DFT results

Sc2Mg5Sn2C (space group R-3m)
functional: DFT (PBEsol)
computed electronic band gap: 0.00 eV

BaCaAs2 (space group P-6m2), temperature: 300
functional: Boltzmann equation in PET-MAD, on a structure that the potential relaxed and DFT didn't
mean LTC at room temperature (phonon Boltzmann equation, machine-learned force field): 3.95 W/(m·K)
lattice thermal conductivity (LTC) along the highest-LTC direction, MLFF-based BTE, 300 K: 4.21 W/(m·K)
Boltzmann-transport lattice thermal conductivity κl along the poorest-conducting direction at room temperature from a machine-learned force field: 3.45 W/(m·K)
max/min LTC anisotropy at room temperature (MLIP-BTE): 1.22
κL,avg (300 K, isotopically pure, BTE, MLIP): 3.97 W/(m·K)
average phonon linewidth-to-frequency ratio at room temperature from the Boltzmann transport equation with a machine-learned interatomic potential: 2.3 %

La2Mg3Al (space group P63/mmc)
functional: DFT (r2SCAN)
remark: the magnetic order is undecided
magnetic moment: 0.00 μB/atom

KSnP (space group R3m)
functional: r2SCAN+rVV10
ΔHf: -0.46 eV atom⁻¹

AlPaO4 (space group I41/amd)
functional: r2SCAN, at 300 K with vibrations
phonon-corrected volume V at room temperature from the r2SCAN meta-GGA: 12.90 Å3/atom

Li2Ca5Hf10N16 (space group R-3m)
functional: r2SCAN+rVV10
magnetic moment: 0.00 μB/atom

NaZn2ScS4 (space group P-3m1), temperature: 300
functional: Boltzmann equation in r2SCAN
lattice thermal conductivity (κxx + κyy + κzz)/3 at room temperature (r2SCAN, BTE): 5.61 W/(m·K)

Ca2SbI (space group R-3m)
functional: r2SCAN+rVV10
εs: 12.3

Ra2SrF6 (space group P-62m)
functional: hybrid DFT (HSE06)
high-frequency dielectric constant ε∞: 2.40
lowest optical phonon frequency: 44 cm^-1
frequency of the highest phonon mode: 351 cm^-1

half-Heusler LiZnAs (space group F-43m)
functional: HSE06, on the structure from r2SCAN
high-frequency dielectric constant (HSE06): 11.69

Pd3Be2 (space group I4/mmm)
functional: DFT (r2SCAN)
ΔHf: -0.55 eV atom⁻¹

Tl2BaSe2 (space group R-3m)
functional: DD-r2SCANH with spin-orbit coupling
computed electronic band gap: 2.14 eV

MgGa (space group P4/mmm)
functional: DFT (r2SCAN)
mean atomic volume: 18.4 Å3/atom
measured: MgGa (I41/a): volume 19.16 Å³/atom (diffraction)

RbY2AuTe4 (space group Cmcm)
functional: DFT (r2SCAN)
density ρ: 6.06 g/cm^3
decomposition energy (negative if stable): 42 meV atom⁻¹
E_coh per atom: 4.02 eV atom⁻¹

KBa2Au3 (space group P-3m1)
functional: DFT (PBE)
mean atomic volume: 32.2 Å3/atom

Rb2Cu2HgP2 (space group C2/m), temperature: 300
functional: Boltzmann equation in PET-MAD, on a structure that the potential relaxed and DFT didn't
mean LTC at room temperature (phonon Boltzmann equation, machine-learned force field): 0.80 W/(m·K)
lattice thermal conductivity (LTC) along the highest-LTC direction, MLFF-based BTE, 300 K: 0.87 W/(m·K)
Boltzmann-transport lattice thermal conductivity κl along the poorest-conducting direction at room temperature from a machine-learned force field: 0.73 W/(m·K)
max/min LTC anisotropy at room temperature (MLIP-BTE): 1.19
κL,avg (300 K, isotopically pure, BTE, MLIP): 0.80 W/(m·K)
average phonon linewidth-to-frequency ratio at room temperature from the Boltzmann transport equation with a machine-learned interatomic potential: 3.6 %